Volume: calculated and measured

Sc(HCO2)3 (R-3c). Measurements give 11.48 Å³/atom (293 K, diffraction). Calculations give 10.75 Å³/atom with r2SCAN+rVV10.

C8H9BrN2O4 (P-1). In the lab it is 10.47 Å³/atom (100 K, diffraction). Calculations give 10.01 Å³/atom with r2SCAN+rVV10.

BaSb2 (P21/m). In the lab it is 34.73 Å³/atom (293 K, diffraction) and 35.13 Å³/atom (diffraction). Calculations give 35.28 Å³/atom with r2SCAN+rVV10 and 36.09 Å³/atom with PBE.

C6H6AsBrO3 (P21/c). Measurements give 11.80 Å³/atom (200 K, diffraction). Calculations give 11.21 Å³/atom with r2SCAN+rVV10.

monticellite (CaMgSiO4) (Pnma). Experiment gives 12.24 Å³/atom (diffraction) and 12.20 Å³/atom (diffraction). Calculations give 12.02 Å³/atom with SCAN, 12.11 Å³/atom with PBEsol, 12.18 Å³/atom with PBE0, 12.52 Å³/atom with PBE and 12.42 Å³/atom with B3LYP.

12H-Na2Ba6Cr2Ru2O17. Measurements give 15.05 Å³/atom (diffraction). Calculations give 15.07 Å³/atom with r2SCAN.

C8H8Fe2N8O4S2 (P-1). Measurements give 12.20 Å³/atom (183 K, diffraction). Calculations give 12.41 Å³/atom with HSE06+D3(BJ), 12.86 Å³/atom with PET-OMat-S+D3(BJ) (machine-learned potential), 12.32 Å³/atom with rVV10 and 12.14 Å³/atom with r2SCAN+D3(BJ).

In4(P2S6)3 (P21/c). Experiment gives 22.39 Å³/atom (diffraction). Calculations give 26.49 Å³/atom with PBE, 23.67 Å³/atom with r2SCAN, 22.7 Å³/atom with PBEsol, 21.13 Å³/atom with LDA and 25.44 Å³/atom with PBE0.